Calculated properties

Task: estimate the Stillinger-Weber (force field) result for Zn4S3Se (space group P-4m2) (P = 4 GPa).
Answer: lowest zone-center optical phonon frequency (negative if imaginary) 90.04 cm-1

Task: estimate the PET-OMAD-S (machine-learned potential) result for Tl2PBi (space group I-42d).
Answer: B_0 38 GPa

Q: What does r²SCAN give for Zr3ScC (space group Pm-3m)?
A: The density is 5.497 g/cc, the average nearest-neighbor distance ⟨d_NN⟩ is 2.512 Å, the cell parameter a is 4.640 Å and the ⟨d_NN⟩ (C site, 6-fold coordination) is 2.320 Å.

Q: What does r²SCAN give for Cu2NaPSeS3 (space group Cm) (remark: doubtful)?
A: The harmonic average of the effective mass of holes over crystal directions is 0.796 m₀.

Task: estimate the r2SCAN-L result for CdPd2Ca2 (space group Immm).
Answer: DOS within ~0.2 eV of E_F 0.413 states/eV per atom

Q: What does HSE give for Al2GaN3 (space group P4/nmm) ((110) plane strained biaxially by +2.4%)?
A: The calculated energy band gap is 3.1 eV.
As measured, Al2GaN3 (alloy, P63mc) has a band gap of 4.87 eV (film, optical transmittance and reflectance).

Task: estimate the HSE result for SnAl3Co4 (space group P4/mmm) (lattice fixed to that of Co4Al3Ge) (remark: doubtful; without LO-TO splitting).
Answer: highest optical phonon frequency at Γ 428 cm-1

Q: What does HISS give for RbCsHOCl (space group P1) (+1.5% biaxial strain in (001), no Poisson relaxation)?
A: The calculated energy band gap is 5.5 eV.

Task: estimate the r2SCAN+rVV10 result for Au2YGe2 (space group I4/mmm).
Answer: volume per atom 20 A^3/atom

Q: What does GGA-PBEsol give for Ba2N2H (space group C2/c) ((001) plane strained biaxially by -2%)?
A: The lowest zone-center optical phonon frequency (negative if imaginary) is 70.51 cm-1.

Q: What does r²SCAN give for HfMoGe (space group Pnma) (-0.5% biaxial strain in the (010) plane)?
A: The lowest zone-center optical phonon frequency (negative if imaginary) is 86.80 cm-1.

Task: estimate the PET-MAD-S 1.6 (machine-learned potential) result for Y6C3Se2S (space group C2/m) (+1.5% biaxial strain in (001), no Poisson relaxation) (remark: without LO-TO splitting).
Answer: highest optical phonon frequency at Γ 448 cm-1

Q: What does GGA-PBEsol give for LiTaTe2 (space group P63/mmc)?
A: The θ_D^el is 247.3 K.

Task: estimate the GGA-PBEsol result for Ir2Fe3Cr3N2 (space group Fmmm) (remark: doubtful).
Answer: DOS within ~0.4 eV of E_F 1.010 states/eV per atom, spin polarisation of the electronic states near the Fermi level -23.29 %, arithmetic mean of the Voigt and Reuss shear moduli 165.7 GPa, Young's modulus E in the Hill approximation 410.6 GPa, maximum phonon frequency at Γ (simulation cell) 723.7 cm-1 and largest local magnetic moment (spin contribution) 1.565 Bohr magnetons

Task: estimate the AM05 result for LaAlF6 (space group R-3) (remark: doubtful).
Answer: harmonic average of the effective mass of holes over crystal directions 6.155 m₀

Task: estimate the r²SCAN result for Sn2CdPbSe4 (space group C2/m).
Answer: calculated direct gap E_g,dir 0.821 eV

Q: What does GGA-PBEsol give for HfTiZr2O8 (space group C222) (remark: without LO-TO splitting)?
A: The highest optical phonon frequency at Γ is 809 cm-1.

Q: What does r²SCAN give for Ge3P4 (space group P-43m)?
A: The volume per atom is 20 A^3/atom.

Task: estimate the HSE result for W3FeV4 (space group Im-3m) (shear strain of +1.8% between the [110] and [001] directions).
Answer: lowest zone-center optical phonon frequency (negative if imaginary) 123.1 cm-1

Task: estimate the r²SCAN result for Ba2ReH7 (space group Cm) (+1.6% biaxial strain in the (001) plane).
Answer: energy relative to the unstrained structure 1.776 meV/atom and average in-plane stress (σ_xx + σ_yy)/2 (tensile > 0) 1.227 GPa

Task: estimate the GGA-PBEsol result for CaSr2BN3 (space group P4/mmm).
Answer: CBM effective mass 0.29 m₀

Task: estimate the HSE result for Ga3CuP2Te2 (space group P-4m2) (lattice fixed to that of CuIn3P2Te2).
Answer: calculated direct gap E_g,dir 0.430 eV

Task: estimate the GGA-PBEsol result for AgScSe2 (space group R3m) (uniaxially strained by +3% along [0001]) (remark: doubtful).
Answer: orientationally averaged electronic relative permittivity ε_r,∞ 10.64 and directionally averaged long-wavelength refractive index 3.262

Task: estimate the GGA-PBEsol result for RbAsF4 (space group C2).
Answer: volume per atom 19 A^3/atom